crystal; symmetry; case; lab value; functional; remark; result
cubic Co21Cr2B6; Fm-3m, no. 225; -; -; GGA-PBE; -; max. atomic spin moment ms 1.680 Bohr magnetons
rhombohedral SnMnCl6; R3, no. 146; (0001) plane strained biaxially by +3%, remaining dimensions unchanged; -; LDA; -; max. atomic spin moment ms 4.726 Bohr magnetons
orthorhombic CrCaKO3; Cmce, no. 64; -; -; r²SCAN; -; max. atomic spin moment ms 2.690 Bohr magnetons
rhombohedral lithium manganese phosphate; R-3, no. 148; -; LiMnPO4 (olivine, Pnma): ordered moment = 5.2 μB (for Mn, neutron diffraction); PBE+U; not the ground state; max. atomic spin moment ms 4.531 Bohr magnetons
HfVO4; P-4m2; -; -; GGA-PBEsol; -; max. atomic spin moment ms 1.039 Bohr magnetons
tetragonal V2CdLi2O7; I4/mmm, no. 139; -; -; r²SCAN; -; max. atomic spin moment ms 0.000 Bohr magnetons
orthorhombic CoFeF4; Cmmm, no. 65; -2.4% strain along the [010] axis, no transverse cell relaxation; -; GGA-PBE; -; max. atomic spin moment ms 3.621 Bohr magnetons
orthorhombic SrGeVO4; Pnma, no. 62; -; -; PBE+U; -; max. atomic spin moment ms 2.700 Bohr magnetons
wakefieldite (cerium vanadate); -; ε_biax = -0.8% in the (100) plane; -; GGA-PBE; -; "max. atomic spin moment ms 0.758 Bohr magnetons; ΔE vs. the undeformed cell 1.870 meV per atom; average in-plane stress (tensile positive) -2.293 GPa"
monoclinic NiMnY2O6; P21/c, no. 14; -; ordered moment = 3.12 μB (for Mn, 10 K, neutron powder diffraction); PBE+U; -; max. atomic spin moment ms 3.170 Bohr magnetons
α-cobalt sulfate; -; -; ordered moment = 3.3 μB (α, for Co, 4.2 K); GGA-PBEsol; -; max. atomic spin moment ms 2.610 Bohr magnetons
monoclinic FeLiS2O8; C2/m, no. 12; -; FeLiS2O8 (P21/c): ordered moment = 4.33 μB (for Fe, 1.85 K, neutron powder diffraction); PBEsol0; -; max. atomic spin moment ms 4.280 Bohr magnetons
monoclinic Ti3MnNaO8; Cm, no. 8; -; -; PBE+U; -; max. atomic spin moment ms 3.840 Bohr magnetons
monoclinic MnCaO2; C2/m, no. 12; ε_biax = -2.4% in the (001) plane; -; r²SCAN; -; max. atomic spin moment ms 4.503 Bohr magnetons
cubic double perovskite strontium nickel tungstate; -; ε_biax = -0.8% in the (111) plane; unstrained Sr2NiWO6 (tetragonal B-site ordered double perovskite, I4/m): ordered moment = 1.9 μB (for Ni, 1.5 K, neutron powder diffraction); GGA-PBEsol; -; "max. atomic spin moment ms 1.604 Bohr magnetons; ΔE vs. the undeformed cell 1.546 meV per atom; average in-plane stress (tensile positive) -2.323 GPa"
chromium oxybromide; -; two-dimensional crystal, in the CrOCl lattice; -; HSE; -; max. atomic spin moment ms 2.904 Bohr magnetons